Simulation summary

hybrid DFT (HSE06) predicts that TaCo$_{4}$Al$_{5}$ (P4/mmm) has a calculated bandgap energy of 0.00 eV. SevenNet-l3i5 (machine-learned potential) predicts that Y2GeC (P63/mmc) has a mean atomic volume of 20.8 Å³ per atom. HSEsol predicts that Hf$_{7}$P$_{3}$ (P6$_{3}$mc) has a near-Fermi-level density of states (DOS, window half-width ≈ 0.4 eV) of 0.607 states/eV per atom. TPSS gives Cs2LiMnCl6 (Fm-3m) a net magnetic moment μ of 0.40 μ_B/atom. vdW-DF2 gives Cr$_{2}$ZrS$_{4}$ (C2/m) (no spin) (remark: doubtful: it includes the strain energy of another functional's geometry) a ΔE vs. ferromagnetic start of 681.8 meV per Cr atom. DFT (r2SCAN) gives Lu$_{2}$SSe$_{2}$ (Immm) (+2% uniaxial strain along [001]) an electron effective mass of 0.40 mₑ. DFT (LDA) gives Sn$_{2}$Pb$_{2}$GeSTe$_{4}$ (Imm2) (-1% biaxial strain in the (001) plane) a calculated minimum vertical band gap of 0.739 eV. GAM predicts that K5PtAuO2 (P4/mmm) has a formation energy from the elements of -0.68 eV/atom. TASK gives C$_{4}$H$_{12}$Cl$_{2}$CoN$_{20}$ (P4nc) (at 16 GPa) (remark: doubtful) an electron effective mass of 8.61 mₑ. DFT (r2SCAN) gives TaAs$_{2}$ (C2/m) a shortest As–neighbor distance in the first coordination shell of 2.431 Å and a longest As–neighbour distance in the first coordination sphere of 2.878 Å. In the lab, unstrained MgB4 (Pnma) shows a volume of 9.04 Å³/atom (diffraction). DFT-PBEsol predicts that MgB$_{4}$ (Pnma) (+2.4% biaxial strain in the (100) plane) has a mean atomic volume of 9.1 Å³ per atom. PET-MAD-S 1.6 (machine-learned potential) predicts that Ag$_{3}$AsSe$_{4}$ (P-43m) has a B$_{0}$ of 48 GPa. DFT (r2SCAN) gives LaAsO4 (I41/a) a mean atomic volume of 13.3 Å³ per atom. PBEsol+DMFT predicts that MoPt$_{3}$ (Pmmn) has a largest paramagnetic-state d-shell local moment at long times of 0.191 Bohr magnetons, a largest instantaneous d-electron local moment of 1.799 Bohr magnetons and a quasiparticle mass enhancement of 1.079. HISS predicts that HfTiIr$_{2}$Co$_{2}$Ga$_{2}$ (P-4m2) (on the lattice of HfMnIr2Co2Ga2) has a calculated bandgap energy of 0.00 eV. DFT-PBEsol predicts that Mn$_{2}$PdNi$_{3}$ (P2/m) has a mean distance between the manganese site and the 12 closest atoms of 2.587 Å.